| Crystal | Space group | Functional | Remark | top zone-centre optical mode [cm⁻¹] | experiment |
|---|---|---|---|---|---|
| LaVO4 | P21/c | DFT-HSE06 | without LO-TO splitting | 920 | highest zone-centre phonon = 882 cm⁻¹ (single crystal, polarized Raman) |
| cubic tin telluride | - | vdW-DF3-opt2 | too near zero to be told from an imaginary frequency; without LO-TO splitting | 9 | zone-centre TO phonon = 3.2 meV (rock salt, 4 K) |
| orthorhombic strontium bismuth niobate | - | r2SCAN0 | without LO-TO splitting | 930 | - |
| orthorhombic KV4O10 | Cmcm, no. 63 | revPBE+D3 | without LO-TO splitting | 1045 | - |
| cubic aluminum antimonide | - | HSE06+D3 | without LO-TO splitting | 333 | highest zone-centre phonon = 319 cm⁻¹ (infrared reststrahlen reflectivity) |
| stibnite antimony trisulfide | Pnma, no. 62 | DFT-r2SCAN | without LO-TO splitting | 347 | - |
| KPb2Cl5 | P21/c | PET-OMAD, harmonic, on a structure that the potential relaxed and DFT didn't | it relaxed far from the starting structure; without LO-TO splitting | 207 | - |
| delafossite copper indium oxide | - | PBE+D3 | without LO-TO splitting | 644 | highest zone-centre phonon = 678 cm⁻¹ (3-layer polytype, powder, Raman) |
| bismuthinite (bismuth sulfide) | - | RPBE | it relaxed far from the starting structure; without LO-TO splitting | 295 | - |
| galena (lead sulfide) | - | vdW-DF3-opt2 | without LO-TO splitting | 69 | highest zone-centre phonon = 65.04 cm⁻¹ (300 K, zone-centre TO phonon) |
| monoclinic iron phosphorus trisulfide | C2/m, no. 12 | DFT-PBE | without LO-TO splitting | 551 | highest zone-centre phonon = 579 cm⁻¹ (single crystal, 295 K, Raman) |
| hcp Zn | P63/mmc | HSE06+D3 | without LO-TO splitting | 161 | highest zone-centre phonon = 4.57 THz (hcp, 80 K, Γ3+ mode) |
| perovskite yttrium orthoferrite | - | PBEsol, harmonic, on the crystal relaxed again in that | without LO-TO splitting | 558 | - |
| zircon-type thulium phosphate | - | DFT-PBEsol | without LO-TO splitting | 1048 | highest zone-centre phonon = 1061 cm⁻¹ (295 K, micro-Raman) |
| chalcostibite CuSbS2 | Pnma | RPBE | without LO-TO splitting | 311 | CuSbS2 (chalcostibite, Pnma): highest zone-centre phonon = 335 cm⁻¹ (film, Raman) |
| rock-salt sodium chloride | - | MS2 | without LO-TO splitting | 165 | NaCl (Fm-3m): highest zone-centre phonon = 164 cm⁻¹ (film, far-infrared transmission) |